{"compound": "Cu₂Ge₃O₈", "space_group": "C2/m", "method": "mBEEF", "remark": "not the ground state; doubtful: it includes the strain energy of another functional's geometry", "ΔE_f [eV per atom]": -1.48}
{"compound": "SrMgAgAl2", "space_group": "Imm2", "method": "PET-OMat-S (machine-learned potential)", "ΔE_f [eV per atom]": -0.23}
{"compound": "GaNi₂Ca", "space_group": "P6₃/mmc", "method": "r2SCAN", "ΔE_f [eV per atom]": -0.38}
{"compound": "AlKSTe", "space_group": "I2₁2₁2₁", "method": "PBEsol", "ΔE_f [eV per atom]": -0.96}
{"compound": "Ge4TeS3Se4", "space_group": "P1", "method": "PBEsol+D3(BJ)", "remark": "doubtful: it includes the strain energy of another functional's geometry", "ΔE_f [eV per atom]": -0.22}
{"compound": "In₂Hf₆N", "space_group": "P-3m1", "method": "PBEsol", "ΔE_f [eV per atom]": -0.56}
{"compound": "gallium phosphide (GaP)", "space_group": "P4₂/mnm", "method": "LDA", "remark": "doubtful: it includes the strain energy of another functional's geometry", "ΔE_f [eV per atom]": -0.30, "experiment": "GaP (sphalerite, F-43m): formation enthalpy -24.4 kcal/mol, or -0.529 eV/atom (298 K, dissociation pressure)"}
{"compound": "silicon disulfide (SiS₂)", "space_group": "P2₁/c", "method": "PBEsol+D3(BJ)", "remark": "doubtful: it includes the strain energy of another functional's geometry", "ΔE_f [eV per atom]": -0.77, "experiment": "SiS2 (Ibam): formation enthalpy -250 kJ/mol (298 K, thermochemical tables)"}
{"compound": "sodium tetrathiotantalate (Na₃TaS₄)", "space_group": "I-42m", "method": "WC", "remark": "doubtful: it includes the strain energy of another functional's geometry", "ΔE_f [eV per atom]": -1.16}
{"compound": "ordered Ba₀.₅Sr₀.₅LaF₅", "space_group": "I4/mmm", "method": "PBEsol", "ΔE_f [eV per atom]": -4.03}
{"compound": "SnAu₃Ag", "space_group": "C2/c", "method": "r2SCAN", "remark": "doubtful: it includes the strain energy of another functional's geometry", "ΔE_f [eV per atom]": -0.02}
{"compound": "TaSr₂O₄", "space_group": "I4/mmm", "method": "r2SCAN", "ΔE_f [eV per atom]": -3.06}
{"compound": "In₂Zn₂Mg₂Sr", "space_group": "R-3m", "method": "PBEsol", "ΔE_f [eV per atom]": -0.22}
{"compound": "smirnite (Bi₂TeO₅)", "method": "rVV10", "ΔE_f [eV per atom]": -1.34}
{"compound": "Hg2SnSiP4", "space_group": "Ama2", "method": "optB88-vdW", "remark": "doubtful: it includes the strain energy of another functional's geometry", "ΔE_f [eV per atom]": -0.02}
{"compound": "AuPt₄", "space_group": "I4/m", "method": "r²SCAN+SOC", "remark": "doubtful: it includes the strain energy of another functional's geometry", "ΔE_f [eV per atom]": 0.05}
{"compound": "PdCs₂H₂", "space_group": "Pnnm", "method": "r2SCAN", "ΔE_f [eV per atom]": -0.31}
{"compound": "ZnSc₄", "space_group": "I4/mmm", "method": "PBEsol", "ΔE_f [eV per atom]": -0.12}
{"compound": "InLaCa₂S₄", "space_group": "P2/m", "method": "WC", "ΔE_f [eV per atom]": -1.86}
{"compound": "Cu₂SiSe₃", "space_group": "Cmc2₁", "method": "vdW-DF-cx", "remark": "doubtful: it includes the strain energy of another functional's geometry", "ΔE_f [eV per atom]": -0.17}
{"compound": "Al₂Tl₄Mg₂Ca", "space_group": "C2/m", "method": "WC", "ΔE_f [eV per atom]": -0.06}
{"compound": "ordered LaIr₂Si₁.₇₅Ge₀.₂₅", "space_group": "I-42m", "method": "r2SCAN", "ΔE_f [eV per atom]": -1.09}
{"compound": "Al₃Pt", "space_group": "Pnma", "method": "PBEsol", "ΔE_f [eV per atom]": -0.66}
{"compound": "CuHg2GaTe2S2", "space_group": "C2", "method": "r2SCAN", "ΔE_f [eV per atom]": -0.33}